Calculated properties

DFT-PBE predicts that CdFe2O6Sr3 in C2/m, #12 (under biaxial strain of -0.8% in the (100) plane) has a net moment of 0.54 μB/atom.
BLYP gives ordered Ga0.4Al0.6P in R3m, #160 an energy of formation of -0.71 eV/atom.
PET-OMat-S (machine-learned potential) predicts that Sc2CN in R-3m has a lowest optical phonon at the zone centre (negative if imaginary) of 196.6 cm⁻¹.
DFT-PBEsol predicts that Ag2AuInPd in R3m, #160 (under biaxial strain of -3.6% in the (0001) plane) has a computed band gap of 0.00 eV.
As measured, unstrained CdSe (P63mc) has a volume of 28.05 Å³/atom (diffraction). DFT-PBEsol predicts that wurtzite cadmium selenide in P63mc, #186 (under biaxial strain of -1.6% in the (0001) plane) has a volume of 27.8 Å³/atom.
PBE+U predicts that SrGdAgGe3 in Fddd has a net moment of 0.00 μB/atom.
DFT-PBE gives As2BaIrMn in I-4m2, #119 a net moment of 0.50 μB/atom.
PBEsol+D3(BJ) gives BGaP2 in R3m, #160 an elastic constant C33 of 296.6 GPa, an elastic constant C44 of 69.86 GPa, a Poisson's ratio (Hill average) of 0.224, a Vickers hardness (empirical estimate) of 11.84 GPa, a longitudinal speed of sound in a polycrystal of 7.609 km/s and a transverse speed of sound in a polycrystal of 4.540 km/s.
DFT (LDA) gives HfN4VZr2 in Pmm2, #25 (FM) a net moment of 0.08 μB/atom.
Measurements on NiPt (P4/mmm) find a formation enthalpy of -19 kJ/mol (298 K, calorimetry). DFT-PBE gives NiPt in R-3m, #166 an energy of formation of -0.06 eV/atom.
DFT-PBE gives AgAsBiI in R3m, #160 a computed band gap of 0.00 eV.
DFT-PBE predicts that marcasite-type iron diphosphide has an elastic Debye temperature of 770.1 K.
In experiments on Cr2F5 (C2/c), the ordered moment is 3.59 μB (for Cr, the larger of two sites', assigned to Cr²⁺, at 2 K, by neutron diffraction, on a powder). rSCAN predicts that Cr2F5 in C2/c has a largest spin moment on one atom of 3.478 μB.
DFT-PBEsol predicts that F12GaRb4V in P-3m1, #164 (+3% strain along [0001], no Poisson relaxation) (remark: doubtful) has a hole mass (harmonic mean over directions) of 6.449 m_e.
In the lab, unstrained Bi2MnTe4 (R-3m) shows a volume of 31.69 Å³/atom (diffraction). PBE+D3(BJ) gives Bi2MnTe4 in R-3m, #166 (-4.5% uniaxial deformation along [11-20]) a volume of 29.9 Å³/atom.
PET-OMAD-S (machine-learned potential) gives Al2Cu5Rh in R-3m, #166 (remark: without LO-TO splitting) a top optical phonon of 306 cm-1.
DFT-r2SCAN gives a sheet of VTe2 an ionization energy of 5.32 eV.
PBE+U predicts that BaO4ScV in Cmcm, #63 has a volume of 13.9 Å³/atom.
PET-MAD-S 1.6 (machine-learned potential) gives C3Ga2Hg3In in P-62m, #189 a shear modulus (Hill average) of 34.62 GPa, a Young's modulus (Hill average) of 91.39 GPa, an elastic constant C11 of 187.9 GPa, an elastic constant C12 of 80.85 GPa, an elastic constant C13 of 31.13 GPa and an elastic constant C33 of 128.7 GPa.
DFT-PBE gives NiCu5Al2 in R-3m a volume of 12.2 Å³/atom.
DFT (LDA) predicts that NbO5Ta in Pmn21, #31 (-1% uniaxial deformation along [010]) has a longest distance from Nb to its first shell of neighbours of 2.211 Å and a mean transverse strain of 0.180 %.
GFN1-xTB (tight binding) gives In2GaAlN4 in Cm (-1% biaxial strain in the (001) plane) an energy relative to the unstrained cell of 1.237 meV/atom and a mean in-plane stress, positive in tension of -1.332 GPa.
DFT-PBEsol predicts that BeZn3Se4 in R3m (on the lattice of BeZn3S4) has a mean distance to the nearest neighbour of 2.241 Å and a mean distance from the Se site to its 4 nearest neighbours of 2.272 Å.
PET-OMat-S (machine-learned potential) predicts that GaMgN4SnY in Pm, #6 has an energy of formation of -0.64 eV/atom.